Calculated properties

At the optB88-vdW level, ordered W<sub>0.5</sub>Mo<sub>0.5</sub>S<sub>0.75</sub>Te<sub>1.25</sub> (space group Pm, no. 6) shows a volume of 24.3 Å³/atom.
At the GFN1-xTB (tight binding) level, ordered Sn<sub>0.5</sub>Ge<sub>0.5</sub> (space group P6<sub>3</sub>/mmc, no. 194) shows a volume of 21.4 Å³/atom.
According to DFT (PBEsol), In<sub>2</sub>AlSb<sub>3</sub> (space group Cm, no. 8) (Cm-type order, 39% pairs of dissimilar atoms) has an energy measured from that of the Cm ordering with an unlike-pair fraction of 44% of -2.448 meV atom⁻¹.
According to vdW-DF, V2InC (space group P63/mmc) (+1.5% biaxial strain in the (0001) plane) has a mean density of states in a window of roughly ±0.2 eV centred on E<sub>F</sub> of 0.759 states/eV per atom.
According to HSE06@PBE, ordered Mg<sub>0.5</sub>Zn<sub>0.5</sub>O (space group P3m1, no. 156) (P3m1-type order, 33% pairs of dissimilar atoms) has a calculated VBM–CBM gap of 3.40 eV. In experiments on Mg0.5Zn0.5O (alloy), the band gap is 4.5 eV (film, metastable solid solution).
According to PET-OMat-S (machine-learned potential), In<sub>2</sub>GaN<sub>2</sub>Sb (space group Imm2, no. 44) has a formation enthalpy of 0.07 eV/atom.
At the DFT (PBEsol) level, a sheet of FeSe (-1.6% biaxial strain in its plane) (remark: doubtful) shows a mean density of states in a window of roughly ±0.2 eV centred on E<sub>F</sub> of 0.732 states/eV per atom, an energy difference ΔE with respect to the unstrained lattice of 4.990 meV atom⁻¹ and a mean in-plane 2D stress (positive = tensile) of -1.333 N/m.
According to DFT (PBEsol), a sheet of SnMoS4 has a mean density of states in a window of roughly ±0.2 eV centred on E<sub>F</sub> of 0.403 states/eV per atom.
At the DFT (PBEsol) level, Mg3CdO4 (space group Cm) shows a directionally averaged hole effective mass (harmonic mean) of 2.253 m_0.
At the TPSS level, In<sub>5</sub>N<sub>2</sub>P<sub>3</sub> (space group Cm, no. 8) (-3% equibiaxial strain in (11-20), other strain components zero) shows a mean density of states in a window of roughly ±0.2 eV centred on E<sub>F</sub> of 0.074 states/eV per atom.
According to MACE-MPA-0 (machine-learned potential), ordered Ge<sub>2.5</sub>Si<sub>0.5</sub>N<sub>4</sub> (space group R-3m, no. 166) (under biaxial strain of +2% in the (10-10) plane) has a volume of 10.2 Å³/atom.
At the DFT (PBEsol) level, spherocobaltite (cobaltous carbonate) ([0001] axis strained uniaxially by +1.5%) shows a net magnetic moment μ of 0.00 μB/atom.
According to HSE06 hybrid DFT, zirconium silicon sulfide (space group P4/nmm, no. 129) ([100] axis strained uniaxially by +0.8%) has a calculated VBM–CBM gap of 0.00 eV. In experiments on unstrained ZrSiS (tetragonal layered, P4/nmm), the band gap is 0 eV (metallic, no gap).
At the PBE+U level, SrCr<sub>2</sub>B<sub>2</sub>O<sub>7</sub> (space group C2, no. 5) shows a formation enthalpy of -2.59 eV/atom.
According to SevenNet-l3i5 (machine-learned potential), Ba2HgFeS4 (space group P4/mmm) has a volume of 29.6 Å³/atom.
At the DFT (PBEsol) level, BaPbHf2O6 (space group Amm2) (remark: doubtful) shows a directionally averaged hole effective mass (harmonic mean) of 1.597 m_0.
According to DFT-LDA, GeS2 (space group P6222) has a calculated minimum vertical band gap of 0.995 eV.
According to DFT (PBE), Co<sub>3</sub>PtSi<sub>4</sub> (space group R3, no. 146) ([11-20], [0001] shear strain component = +2.25%) has a mean density of states in a window of roughly ±0.2 eV centred on E<sub>F</sub> of 0.431 states/eV per atom, an energy difference ΔE with respect to the unstrained lattice of 1.463 meV atom⁻¹ and a shearing stress of 1.747 GPa.
According to r2SCAN meta-GGA, ordered Zr<sub>0.5</sub>Ti<sub>0.5</sub>N (space group P4/mmm, no. 123) ([001] axis strained uniaxially by -1.5%) has a volume of 10.9 Å³/atom.
According to GFN1-xTB (tight binding), zinc-blende Si<sub>0.5</sub>Ge<sub>0.5</sub> (uniaxial [111] strain of +2%, laterally clamped) (remark: without LO-TO splitting) has a highest phonon wavenumber at q = 0 (without LO–TO splitting) of 324 cm^-1. Experimentally, Si0.5Ge0.5 (diamond-type random alloy, Fd-3m) has a highest zone-centre phonon of 490 cm⁻¹ (film, 300 K, Raman scattering).
According to DFT (PBEsol), ordered Hf<sub>0.25</sub>Zr<sub>0.25</sub>Ti<sub>0.5</sub>Si (space group Pm, no. 6) has a mean density of states in a window of roughly ±0.2 eV centred on E<sub>F</sub> of 0.284 states/eV per atom.
According to HSE06 hybrid DFT, a two-dimensional structure of InSbSe<sub>2</sub>Te (at the lattice parameters of BiSbSe<sub>2</sub>Te) (remark: doubtful) has an IP of 5.71 eV.
At the DFT (PBE) level, TiAgAl<sub>2</sub> (space group P4/mmm, no. 123) (P = 1.5 GPa) shows a volume of 16.0 Å³/atom.
At the DFT (PBE) level, Al₆Dy₂Fe₉Nd (space group P6/mmm) shows a volume of 15.6 Å³/atom.
At the r2SCAN meta-GGA level, NaFeSn<sub>2</sub>O<sub>6</sub> (space group C2/c, no. 15) (under biaxial strain of -1.6% in the (001) plane) (remark: not the ground state) shows a directionally averaged hole effective mass (harmonic mean) of 2.145 m_0, a highest spin moment of any atom of 4.119 μB, an energy difference ΔE with respect to the unstrained lattice of 2.313 meV atom⁻¹ and an average in-plane stress (tensile positive) of -1.549 GPa.
At the vdW-DF-C09 level, ordered Sn<sub>0.25</sub>Si<sub>0.75</sub> (space group P3m1, no. 156) shows a wavenumber of the lowest-lying optical phonon at the Brillouin zone centre (negative if imaginary) of 60.76 cm^-1.
At the DFT (PBEsol) level, CoPt<sub>3</sub>Ni<sub>4</sub>Si<sub>8</sub> (space group Pm, no. 6) shows a mean density of states in a window of roughly ±0.4 eV centred on E<sub>F</sub> of 0.277 states/eV per atom.
According to PET-OMat-S (machine-learned potential), Mg<sub>4</sub>CdZnO<sub>6</sub> (space group P2/m, no. 10) has a volume of 10.4 Å³/atom.
At the PBE0@PBE level, caesium calcium iodide (space group Pnma, no. 62) (at the lattice parameters of RbCaI<sub>3</sub>) shows a calculated VBM–CBM gap of 5.34 eV.
At the MACE-MPA-0 (machine-learned potential) level, rutile titanium(IV) oxide (under biaxial strain of +0.75% in the (001) plane) shows a volume of 10.8 Å³/atom. As measured, unstrained TiO2 (P42/mnm) has a volume of 10.40 Å³/atom (diffraction).
At the LAK level, BaPbPBr (space group Pmm2, no. 25) shows a formation enthalpy of -1.04 eV/atom.
According to HSE06 hybrid DFT, a two-dimensional structure of germanous oxide has a calculated VBM–CBM gap of 3.32 eV.